GFN1-xTB (tight binding) gives GeSi11 in Pmm2 (+3% uniaxial strain along [010]) a volume of 22.5 A^3/atom.
PET-OMat-S (machine-learned potential) predicts that monoclinic Co2 Mo1 O8 W1 in P2 has a lowest zone-center optical phonon frequency (negative if imaginary) of 109.9 cm-1.
DFT (PBEsol) predicts that Mn2NiSi in I-4m2 (remark: doubtful) has a calculated Eg of 0.00 eV.
DFT (PBE) gives CuAu-ordered Ga0.5Al0.5As a volume of 23.6 A^3/atom.
MEAM (force field) predicts that MnFe2Co8Ni in Cmm2 has a volume of 11.3 A^3/atom.
DFT (PBEsol) predicts that hexagonal Rb3Sb in P63/mmc (-4.5% uniaxial strain along [1-100], other dimensions held) has a strain energy Es of 7.155 meV atom⁻¹ and an axial stress under uniaxial loading (tensile positive) of -1.117 GPa.
DFT (PBEsol) gives trigonal Mo4 N6 Ti1 Zr1 in P-3m1 a formation energy per atom of -0.96 eV/atom.
r2SCAN meta-GGA predicts that trigonal ordered ZnS0.5Se0.5 in P3m1 (+2.25% biaxial strain in the (0001) plane) has a volume of 21.8 A^3/atom.
DFT (PBE) predicts that CoPtPd2Si4 in Pm (+0.75% uniaxial strain along [001]) has an a of 5.510 Å, a unit cell dimension b of 3.432 Å, a cell length c of 6.053 Å, a calculated density of 8.402 g/cm³, a mean NN distance of 2.379 Å and a shortest Pd–X distance (X in the first shell) of 2.420 Å.
DFT (PBEsol) gives CaCu5-type LaCo5 in P6/mmm (+0.5% uniaxial strain along [1-100]) an a of 4.961 Å, a cell length c of 3.932 Å, a calculated density of 8.626 g/cm³, a mean NN distance of 2.500 Å, a shortest Co–X distance (X in the first shell) of 2.426 Å and a maximum first-shell bond length around cobalt of 2.480 Å. Experimentally, unstrained LaCo5 (P6/mmm) has a = 5.11, c = 3.97 Å and a density of 8.03 g/cm³ (approximate).
DFT (PBEsol) gives hexagonal F1 H2 La1 in P6/mmm (-1% uniaxial strain along [11-20]) a lowest zone-center optical phonon frequency (negative if imaginary) of 39.87 cm-1 and an ε∞ (isotropic average) of 3.988.
vdW-DF2 gives cubic barium metastannate in Pm-3m (+1% uniaxial strain along [111], other dimensions held) (remark: without LO-TO splitting) a highest Γ-point phonon frequency of 516 cm-1. When BaSnO3 (cubic perovskite, Pm-3m) is measured, the highest zone-centre phonon is 723 cm⁻¹ (single crystal, LO3 mode, flux-grown, far-IR spectroscopy).